{"compound": "In11S16 (indium sulfide)", "space_group": "#115", "method": "r2SCAN+rVV10", "ħω_p,a [eV]": 2.13, "ħω_p,b [eV]": 2.13, "unscreened plasma frequency along c [eV]": 1.78, "maximum directional plasma frequency ωp,max [eV]": 2.13}
{"compound": "Te3SeO8", "space_group": "#2", "system": "wavelength: 532", "method": "HSE06 with independent particles, at 532 nm", "n at 532 nm (HSE06, for ħω < direct Eg)": 2.20, "HSE06 birefringence at 532 nm (if below the direct band gap)": 0.077}
{"compound": "MnCo3Ga4 intermetallic", "space_group": "#123", "system": "(103) surface", "method": "DFT (r2SCAN)", "workfunction [eV]": 4.49}
{"compound": "Li2PtO2 (lithium platinum oxide)", "space_group": "#71", "system": "temperature: 300", "method": "Boltzmann equation in the hybrid HSE06", "HSE06-BTE ⟨κl⟩ at room temperature [W/m-K]": 14.71, "HSE06 Boltzmann-transport lattice thermal conductivity κl along the poorest-conducting direction at room temperature [W/m-K]": 7.43, "lattice thermal conductivity anisotropy ratio κ_max/κ_min at room temperature (BTE, HSE06)": 3.64, "average phonon linewidth as a percentage of frequency at room temperature from a BTE calculation at the HSE06 level [%]": 3.52, "κC/(κP + κC) at room temperature (phonon BTE, HSE06) [%]": 2.02}
{"compound": "Rb4PbP2Se8(110) surface", "space_group": "#72", "method": "r2SCAN+rVV10", "E_surf [J m-2]": 0.28}
{"compound": "baddeleyite-type NbON", "space_group": "#14", "method": "hybrid DFT (HSE06)", "calculated energy gap [eV]": 2.68, "measured": "NbON (P21/c): optical gap = 2.1 eV (at an unstated temperature, on a film)"}
{"compound": "Mg3Al2S6 (magnesium aluminum sulfide)", "space_group": "#146", "system": "(11-23) surface", "method": "r2SCAN+rVV10", "E_surf [J m-2]": 0.70}
{"compound": "zinc-blende MgSe", "method": "a fit to the RPA's screening (on r2SCAN's bands)", "inverse range of the dielectric screening [Å⁻¹]": 1.13}
{"compound": "Cu2Ag7 intermetallic", "space_group": "#139", "method": "anisotropic Eliashberg theory in r2SCAN", "superconducting transition temperature from anisotropic Eliashberg theory in r2SCAN, including any correction for spin-orbit coupling [K]": 0.0}
{"compound": "Ca(N3)2", "space_group": "#70", "system": "temperature: 300", "method": "Boltzmann equation in the hybrid HSE06", "HSE06-BTE ⟨κl⟩ at room temperature [W/m-K]": 2.15, "HSE06 Boltzmann-transport lattice thermal conductivity κl along the poorest-conducting direction at room temperature [W/m-K]": 1.46, "lattice thermal conductivity anisotropy ratio κ_max/κ_min at room temperature (BTE, HSE06)": 1.75, "average phonon linewidth as a percentage of frequency at room temperature from a BTE calculation at the HSE06 level [%]": 6.20, "κC/(κP + κC) at room temperature (phonon BTE, HSE06) [%]": 28.00}
{"compound": "RbTl3O5", "space_group": "Pnma", "method": "r2SCANh", "magnetization M [μ_B/atom]": 0.00}
{"compound": "rock-salt CaTe", "method": "derived from AMSET without the carriers' screening of phonons (r2SCAN's bands fitted to HSE06's, with spin-orbit coupling), and from the phonons' Boltzmann equation (r2SCAN+rVV10)", "n-type zT_max at 600 K with κ_lat extrapolated from 300 K": 0.122}
{"compound": "Y4BSe3", "space_group": "Cmmm", "method": "DFT (r2SCAN)", "magnetization M [μ_B/atom]": 0.00}
{"compound": "SrSn2O3", "space_group": "Pnma", "method": "r2SCAN+rVV10", "cutoff MFP giving half of the total lattice thermal conductivity at room temperature by the BTE with the r2SCAN meta-GGA [nm]": 5.7, "isotopically pure average lattice thermal conductivity at room temperature (r2SCAN, BTE) [W/m-K]": 1.84, "four-phonon contribution to the total scattering rate of heat-carrying phonons at room temperature (BTE, r2SCAN) [%]": 20.8, "highest principal lattice thermal conductivity (LTC) at room temperature from an r2SCAN phonon BTE calculation [W/m-K]": 3.91}
{"compound": "NiGaSn intermetallic", "space_group": "#216", "method": "r2SCAN, for the best-conducting or the mean polarisation", "remark": "above a zero of ε1 at 1.74 eV that is too damped to count", "lowest plasmon excitation energy (polarization-averaged or polarized along the best-conducting direction) [eV]": 14.93}
{"compound": "La5Ge5Si2", "space_group": "Cmcm", "method": "DFT (r2SCAN)", "theoretical density [g/cm^3]": 6.16, "decomposition energy (negative if stable) [meV atom⁻¹]": 48, "crystal binding energy relative to isolated atoms [eV atom⁻¹]": 4.85, "DOS(EF) [per eV per atom]": 0.55}
{"compound": "Ho4GaSe3 (holmium gallium selenide)", "space_group": "#139", "method": "r2SCAN+rVV10, for the best-conducting or the mean polarisation", "remark": "above a zero of ε1 at 0.93 eV that is too damped to count", "lowest plasmon excitation energy (polarization-averaged or polarized along the best-conducting direction) [eV]": 15.49}
{"compound": "Ti3Si (titanium silicide)", "space_group": "#86", "method": "DFT-PBEsol", "theoretical density [g/cm^3]": 4.50, "decomposition energy (negative if stable) [meV atom⁻¹]": 27, "DOS(EF) [per eV per atom]": 1.10}
{"compound": "ErFe6Sn4Ge2", "space_group": "P6/mmm", "method": "DFT (r2SCAN)", "theoretical density [g/cm^3]": 8.77, "decomposition energy (negative if stable) [meV atom⁻¹]": 40, "DOS(EF) [per eV per atom]": 0.44}
{"compound": "Mg6Pd intermetallic", "space_group": "#63", "system": "(111) surface", "method": "DFT (r2SCAN)", "E_surf [J m-2]": 0.87}
{"compound": "Sc2MoO6 (scandium molybdenum oxide)", "space_group": "#136", "method": "DFT (r2SCAN)", "highest principal lattice thermal conductivity (LTC) at room temperature from an r2SCAN phonon BTE calculation [W/m-K]": 7.31}
{"compound": "TmRh6Si4 (thulium rhodium silicide)", "space_group": "#187", "system": "(11-22) surface", "method": "DFT (r2SCAN)", "E_surf [J m-2]": 2.13}
{"compound": "Bi2OF4", "space_group": "#15", "method": "DFT (r2SCAN)", "theoretical density [g/cm^3]": 8.61, "decomposition energy (negative if stable) [meV atom⁻¹]": -1, "crystal binding energy relative to isolated atoms [eV atom⁻¹]": 3.87}
{"compound": "Er5Pt2Tl4", "space_group": "Pbam", "system": "(010) surface", "method": "DFT (r2SCAN)", "workfunction [eV]": 3.58}